Simulation summary

formula & symmetry & measured & method & result \\
\hline
ilmenite CdSnO3 & R-3 & - & AK13 & average high-frequency dielectric constant 3.936; mean long-wavelength refractive index 1.984 \\
Pb₂SeTe & R3̄m & PbSe0.5Te0.5 (alloy, Fm-3m): band gap = 0.3 eV (300 K, optical gap) & HSE06 & calculated E_g 0.88 eV \\